| formula | space group | functional | remark | result | measured |
|---|---|---|---|---|---|
| wolframite-type TaGaO₄ | - | r2SCAN meta-GGA | - | lattice thermal conductivity along a at 300 K by the Boltzmann equation in r2SCAN 10.02 W/(m K); lattice thermal conductivity along b at 300 K by the Boltzmann equation in r2SCAN 6.74 W/(m K); lattice thermal conductivity along c at 300 K by the Boltzmann equation in r2SCAN 11.57 W/(m K); free path beyond which half of the heat is carried at 300 K by the Boltzmann equation in r2SCAN 40.7 nm; mean lattice thermal conductivity with one isotope of each element at 300 K by the Boltzmann equation in r2SCAN 9.47 W/(m K); share of the heat-carrying phonons' scattering that is by four-phonon collisions at 300 K by the Boltzmann equation in r2SCAN 3.5 % | - |
| half-Heusler SnCoNb | - | r2SCAN meta-GGA | - | lattice thermal conductivity along a at 300 K by the Boltzmann equation in r2SCAN 22.62 W/(m K); lattice thermal conductivity along b at 300 K by the Boltzmann equation in r2SCAN 22.62 W/(m K); lattice thermal conductivity along c at 300 K by the Boltzmann equation in r2SCAN 22.62 W/(m K); free path beyond which half of the heat is carried at 300 K by the Boltzmann equation in r2SCAN 56.6 nm; mean lattice thermal conductivity with one isotope of each element at 300 K by the Boltzmann equation in r2SCAN 23.33 W/(m K); share of the heat-carrying phonons' scattering that is by four-phonon collisions at 300 K by the Boltzmann equation in r2SCAN 3.1 % | thermal conductivity = 9.8 W/(m K) (polycrystal, 323 K, less the electrons' part, laser flash), thermal conductivity = 10.8 W/(m K) (polycrystal, 95% dense, 295 K, less the electrons' part, laser flash) |
| orthorhombic Cd₅MgAs₄ | Pmmn, #59 | r2SCAN+rVV10 | without scattering by electrons | lattice thermal conductivity along a at 300 K by the Boltzmann equation in r2SCAN 0.58 W/(m K); lattice thermal conductivity along b at 300 K by the Boltzmann equation in r2SCAN 0.59 W/(m K); lattice thermal conductivity along c at 300 K by the Boltzmann equation in r2SCAN 0.46 W/(m K); mean lattice thermal conductivity with one isotope of each element at 300 K by the Boltzmann equation in r2SCAN 0.55 W/(m K); lattice thermal conductivity in its best direction at 300 K by the Boltzmann equation in r2SCAN 0.59 W/(m K) | - |
| triclinic In₃AsSe₆ | P1̄, #2 | r2SCAN+rVV10 | - | lattice thermal conductivity along a at 300 K by the Boltzmann equation in r2SCAN 1.33 W/(m K); lattice thermal conductivity along b at 300 K by the Boltzmann equation in r2SCAN 0.87 W/(m K); lattice thermal conductivity along c at 300 K by the Boltzmann equation in r2SCAN 0.63 W/(m K); free path beyond which half of the heat is carried at 300 K by the Boltzmann equation in r2SCAN 11.3 nm; mean lattice thermal conductivity with one isotope of each element at 300 K by the Boltzmann equation in r2SCAN 0.91 W/(m K); share of the heat-carrying phonons' scattering that is by four-phonon collisions at 300 K by the Boltzmann equation in r2SCAN 9.3 % | - |
| rhombohedral AlInO₃ | R3c, #161 | r2SCAN meta-GGA | - | lattice thermal conductivity along a at 300 K by the Boltzmann equation in r2SCAN 12.32 W/(m K); lattice thermal conductivity along b at 300 K by the Boltzmann equation in r2SCAN 12.32 W/(m K); lattice thermal conductivity along c at 300 K by the Boltzmann equation in r2SCAN 13.06 W/(m K); free path beyond which half of the heat is carried at 300 K by the Boltzmann equation in r2SCAN 91.2 nm; mean lattice thermal conductivity with one isotope of each element at 300 K by the Boltzmann equation in r2SCAN 12.58 W/(m K); share of the heat-carrying phonons' scattering that is by four-phonon collisions at 300 K by the Boltzmann equation in r2SCAN 3.0 % | - |
| triclinic W₂CuLaO₈ | P1̄, #2 | r2SCAN meta-GGA | - | lattice thermal conductivity along a at 300 K by the Boltzmann equation in r2SCAN 1.85 W/(m K); lattice thermal conductivity along b at 300 K by the Boltzmann equation in r2SCAN 1.76 W/(m K); lattice thermal conductivity along c at 300 K by the Boltzmann equation in r2SCAN 1.57 W/(m K); free path beyond which half of the heat is carried at 300 K by the Boltzmann equation in r2SCAN 27.2 nm; mean lattice thermal conductivity with one isotope of each element at 300 K by the Boltzmann equation in r2SCAN 1.74 W/(m K); share of the heat-carrying phonons' scattering that is by four-phonon collisions at 300 K by the Boltzmann equation in r2SCAN 16.5 % | - |
| monoclinic As₂SeS₂ | P2₁/c, #14 | r2SCAN+rVV10 | - | lattice thermal conductivity along a at 300 K by the Boltzmann equation in r2SCAN 0.83 W/(m K); lattice thermal conductivity along b at 300 K by the Boltzmann equation in r2SCAN 1.33 W/(m K); lattice thermal conductivity along c at 300 K by the Boltzmann equation in r2SCAN 2.31 W/(m K); free path beyond which half of the heat is carried at 300 K by the Boltzmann equation in r2SCAN 27.4 nm; mean lattice thermal conductivity with one isotope of each element at 300 K by the Boltzmann equation in r2SCAN 1.46 W/(m K); share of the heat-carrying phonons' scattering that is by four-phonon collisions at 300 K by the Boltzmann equation in r2SCAN 9.8 % | - |
| cubic Ga₃In₂La₃O₁₂ | Ia3̄d, #230 | r2SCAN meta-GGA | - | lattice thermal conductivity along a at 300 K by the Boltzmann equation in r2SCAN 7.58 W/(m K); lattice thermal conductivity along b at 300 K by the Boltzmann equation in r2SCAN 7.58 W/(m K); lattice thermal conductivity along c at 300 K by the Boltzmann equation in r2SCAN 7.58 W/(m K); free path beyond which half of the heat is carried at 300 K by the Boltzmann equation in r2SCAN 130.6 nm; mean lattice thermal conductivity with one isotope of each element at 300 K by the Boltzmann equation in r2SCAN 7.62 W/(m K); share of the heat-carrying phonons' scattering that is by four-phonon collisions at 300 K by the Boltzmann equation in r2SCAN 3.4 % | - |